Compound  Space group  Case  Method  Remark  Result  experiment
Al2InAs3  #156  -  PET-MAD-S 1.6 (machine-learned potential)  -  shear modulus (Hill average) 33.77 GPa; Young's modulus (Hill average) 86.12 GPa; elastic constant C11 115.0 GPa; elastic constant C12 41.44 GPa; elastic constant C13 33.82 GPa; elastic constant C33 126.2 GPa  -
ZrS2  -  sheet, biaxial strain ε∥ = -2%  SevenNet-0+D3(BJ) (machine-learned potential)  -  lowest optical phonon at the zone centre (negative if imaginary) 176.2 cm⁻¹  -
MnCl3  -  sheet, with the lattice vectors of TiCl3  PBE  -  net moment 1.0 μB per atom  -
LiNaO8Cl2  #38  +2.4% biaxial strain parallel to (100)  PBE  -  lattice constant b 6.973 Å; density 2.227 g/cm³; mean distance to the nearest neighbour 1.594 Å; shortest distance from Li to its first shell of neighbours 2.225 Å; strain normal to the (100) plane -1.127 %  -
TiSnPb2O6  #123  under 9 GPa pressure  PBEsol  -  lattice constant a 5.561 Å; lattice constant c 3.952 Å; density 9.200 g/cm³; mean distance to the nearest neighbour 2.107 Å; shortest distance from Sn to its first shell of neighbours 1.976 Å; longest distance from Sn to its first shell of neighbours 2.016 Å  -
Pd5Pt3Si8  #6  sheared by +1.2% between the [001] and [010] axes  r²SCAN  -  mean distance to the nearest neighbour 2.429 Å; shortest distance from Si to its first shell of neighbours 2.415 Å; longest distance from Si to its first shell of neighbours 2.848 Å  -
α-MgCl2  -  under 4 GPa pressure  LDA  -  volume 19 Å³ per atom  MgCl2 (R-3m) at ambient pressure: volume = 21.88 Å³/atom (diffraction)
SnS  #44  -  rev-vdW-DF2  -  lattice constant a 4.112 Å; lattice constant b 5.811 Å; lattice constant c 4.118 Å; density 5.089 g/cm³; mean distance to the nearest neighbour 2.867 Å; shortest distance from S to its first shell of neighbours 2.867 Å  SnS (herzenbergite, Pnma): density = 5.197 g/cm³ (calculated from cell, X-ray)
NbTaP2  #44  -  PBE  -  shear modulus (Hill average) 117.1 GPa; Young's modulus (Hill average) 293.0 GPa; Poisson's ratio (Hill average) 0.251; longitudinal speed of sound in a polycrystal 6.346 km/s; transverse speed of sound in a polycrystal 3.659 km/s; elastic Debye temperature 480.6 K  -
EuTe  Fm-3m  -  PBEsol  -  mean Fermi velocity 1.557 10⁵ m/s; largest spin moment on one atom 6.597 μB  ordered moment = 6.94 μB (NaCl type, for Eu, extrapolated to 0 K)
SnCdO2  #129  -  rev-vdW-DF2  -  volume 20 Å³ per atom  -
Pb2SiC2  R3m  -  PET-MAD-S 1.6 (machine-learned potential)  doubtful: it relaxed to a cell whose proportions differ from the given one's by over 8%; without LO-TO splitting  top optical phonon 1230 cm⁻¹  -
Al2Pd  #225  -  PBE  -  density of states within about 0.2 eV of the Fermi level 0.391 states/eV per atom; mean Fermi velocity 10.50 10⁵ m/s  -
Sn2Si3Ge5  #5  -1% axial strain in the [100] direction  PBEsol  -  energy relative to the unstrained cell 0.823 meV/atom; uniaxial stress, positive in tension -1.040 GPa  -
Ni2FeMn  #12  -  MACE-MPA-0 (machine-learned potential)  not the ground state; without LO-TO splitting  top optical phonon 251 cm⁻¹  -
ZnCdTe2  #156  -  r2SCAN+D3(BJ)  -  volume 31 Å³ per atom  -
Re4S4SeTe3  #6  -  PBE  -  density of states within about 0.4 eV of the Fermi level 0.299 states/eV per atom  -
γ′-Ni4N  -  -  LDA  -  volume 10 Å³ per atom  -
Ni7Co2Fe2Mn  #38  -1.2% biaxial strain parallel to (001)  PBEsol  -  lattice constant a 3.497 Å; lattice constant b 4.844 Å; lattice constant c 14.83 Å; density 9.195 g/cm³; mean distance to the nearest neighbour 2.417 Å; shortest distance from Fe to its first shell of neighbours 2.422 Å  -
TaSiC2  #25  -  r²SCAN  doubtful  mean Fermi velocity 3.965 10⁵ m/s  -
Ti3NiTlO8  #8  -  r²SCAN  -  calculated gap between filled and empty bands at the mesh's k-points, which can be wider than the band gap (0 if under 0.1 eV) 0.14 eV  -
Bi4Cd4CaSr  #10  +3% biaxial strain parallel to (001)  PBEsol  -  energy relative to the unstrained cell 9.547 meV/atom; mean in-plane stress, positive in tension 1.726 GPa  -
TaW3S8  Cm  +2% biaxial strain in the (100) plane  GFN1-xTB (tight binding)  -  volume 17 Å³ per atom  -
TaGaCaSrO6  #82  +3.6% biaxial strain parallel to (001)  PBEsol  doubtful  hole mass (harmonic mean over directions) 1.977 m_e  -
SnGe2SiO8  #12  +1% strain along the [001] axis, no transverse cell relaxation  PBEsol  -  hole mass (harmonic mean over directions) 1.372 m_e; energy relative to the unstrained cell 0.743 meV/atom; uniaxial stress, positive in tension 3.064 GPa  -
Er4CoSi12  Im-3m  -  PBE  -  lattice constant a 8.234 Å  -
FeS  #194  -  rev-vdW-DF2  -  volume 12 Å³ per atom  FeS (P-62c): volume = 15.09 Å³/atom (diffraction)
Sn5Ge3Si4  P3m1  -3% uniaxial strain along [1-100]  HSEsol  doubtful: it includes the strain energy of another functional's geometry  energy relative to the unstrained cell 8.418 meV/atom  -
Re4S3Se3Te2  #6  -  PBE+D3(BJ)  -  density of states within about 0.4 eV of the Fermi level 0.313 states/eV per atom  -
MoSeTe  -  sheet  PBEsol  -  calculated band gap 1.4 eV  -
Bi2AuMg4Sb3  #6  -1.2% axial strain in the [100] direction  PBE  -  energy relative to the unstrained cell 0.277 meV/atom; uniaxial stress, positive in tension -0.252 GPa  -
hexagonal LaCl3  -  -  PBE  without LO-TO splitting  top optical phonon 240 cm⁻¹  highest zone-centre phonon = 217 cm⁻¹ (Raman scattering)